DFT results

Compound; Symmetry; System; Method; Remark; Result; experiment
ZrTaN2; P-3m1; -; DFT (PBEsol); -; "D(E) averaged from about 0.2 eV below to about 0.2 eV above E_F 0.405 states/eV per atom; ⟨v_F⟩ 4.953 10⁵ m/s; G_Hill 194.3 GPa; Hill Young's modulus E_H 476.2 GPa; elastic constant C11 521.1 GPa; elastic constant C12 144.0 GPa"; -
Au3Cu5; Cmmm; +2.4% biaxial strain in the (001) plane, other dimensions held; HISS+SOC; -; computed electronic band gap 0.00 eV; -
ZrTiGe; I4/mmm; -; PBEsol+DMFT; -; "maximum PM-phase persistent d-shell moment 0.339 μ_B; highest instantaneous on-site magnetic moment of the d electrons 1.667 μ_B; ratio of the quasiparticle effective mass to the band mass 1.256"; -
Ti3VCN3; R3m; -; DFT (PBEsol); -; "D(E) averaged from about 0.2 eV below to about 0.2 eV above E_F 0.413 states/eV per atom; G_Hill 209.5 GPa; Hill Young's modulus E_H 510.7 GPa; elastic constant C11 573.5 GPa; elastic constant C12 158.6 GPa; elastic constant C13 177.0 GPa"; -
MnTlSn; I4mm; -; hybrid DFT (HSE06); doubtful: it relaxed to a cell whose proportions differ from the given one's by over 8%; magnetization M 1.46 μB per atom; -
MgCdZn2O4; P-42m; -; hybrid DFT (HSE06); -; computed E_g^dir 2.417 eV; -
InGaAl2Sb4; Cm; -; DFT (r2SCAN); -; lowest optical phonon frequency at Γ (imaginary shown as negative) 41.35 cm^-1; -
CsCu2Cl2I; P21/m; -; DFT (PBEsol); -; "lowest optical phonon frequency at Γ (imaginary shown as negative) 31.18 cm^-1; mean electronic dielectric constant ε_∞ 3.849; directionally averaged long-wavelength refractive index 1.962"; -
Nb; Im-3m; +1% biaxial strain in the (001) plane; SG4; -; "resistivity–mean free path product in the basal plane 3.907 10⁻¹⁶ Ω m²; bulk resistivity × MFP, c direction 3.798 10⁻¹⁶ Ω m²; energy relative to the unstrained structure 2.468 meV atom⁻¹; direction-averaged in-plane stress σ_ip (positive for tension) 2.353 GPa"; -
V5Ru; Cmmm; +1.5% biaxial strain in the (100) plane, other dimensions held; hybrid DFT (HSE06); without LO-TO splitting; highest optical phonon frequency at Γ 302 cm^-1; -
K2Cs2SSe; P4mm; -; AK13; -; "optical extinction coefficient at a wavelength of 193 nm 0.910; directionally averaged long-wavelength refractive index 1.694"; -
BN; F-43m; -; TM; -; atomic volume 5.9 Å³ per atom; volume = 5.91 Å³/atom (diffraction)